tetragonal GeSnS4 in I-4, #82
functional: PBEsol
lowest optical phonon at the zone centre (negative if imaginary): 76.73 cm⁻¹
mean electronic relative permittivity: 6.007
long-wavelength refractive index (mean over directions): 2.451
birefringence (extraordinary less ordinary index): 0.077

alpha-BeCl2 in Ibam, #72, +2.4% biaxial strain in the (001) plane
functional: rVV10
electron effective mass: 0.42 electron masses

monoclinic HfNb2C3 in C2/m, #12, C2/m order with 39% unlike pairs
functional: r2SCAN
theoretical band gap: 0.00 eV

ZrSnSSe3, isolated sheet, +3.6% uniaxial strain along a shortest lattice vector
functional: vdW-DF-C09
remark: doubtful
energy relative to the unstrained cell: 7.781 meV/atom

Cu2InGaO4 in P-3m1, +2.4% biaxial strain in the (0001) plane, other dimensions held
functional: PBEsol
mean distance to the nearest neighbour: 1.917 Å
shortest distance from In to its first shell of neighbours: 2.173 Å
longest distance from In to its first shell of neighbours: 2.173 Å

delafossite CuAlO2 in R-3m, #166, +1.2% biaxial strain in the (0001) plane
functional: PBE
remark: without LO-TO splitting
highest zone-center phonon: 723 cm⁻¹
measured: unstrained CuAlO2 (delafossite, R-3m): highest zone-centre phonon 767 cm⁻¹ (powder, Raman spectroscopy)

GaTeCl, isolated sheet
functional: r2SCAN
electron affinity: 4.16 eV

orthorhombic Cd2AsVO6 in Cmc21, #36
functional: r2SCAN
magnetic moment: 0.00 μB per atom